| compound | symmetry | case | theory | remark | result | observed |
|---|---|---|---|---|---|---|
| Au4Ru2Sc3Zr3 | I4/mmm | - | r2SCAN | - | formation energy -0.71 eV/atom | - |
| BaGa2Pd3 | P6/mmm | - | MACE-MPA-0 (machine-learned potential) | - | formation energy -0.72 eV/atom | - |
| Nb3NiPd2Ti6 | Cmmm | - | PBEsol | doubtful: it relaxed to a cell whose proportions differ from the given one's by over 8% | cell volume per atom 15.6 A^3/atom | - |
| ordered Sn0.125Ge0.125Si0.75 | Pm | - | CHGNet 0.3.0 (machine-learned potential) | - | cell volume per atom 22.6 A^3/atom | - |
| ordered Cd0.75Zn0.25Se | P-4m2 | - | PBEsol | without LO-TO splitting | highest-frequency Γ mode without LO–TO splitting 210 1/cm | - |
| MgBeCd4Se2Te4 | C2 | -1% uniaxial strain along [010] | PBEsol | - | energy difference ΔE with respect to the unstrained lattice 0.236 meV atom⁻¹; σ_uniaxial (tensile > 0) -0.254 GPa | - |
| CuF6LiSr | P312 | +2.25% uniaxial deformation along [1-100] | r2SCAN+D4 | - | cell volume per atom 13.1 A^3/atom | - |
| C | Fd-3m | +2.4% biaxial strain in the (110) plane | CAM-B3LYP | - | cell volume per atom 5.9 A^3/atom | unstrained C (Fd-3m): volume 5.67 Å³/atom (293 K, diffraction) |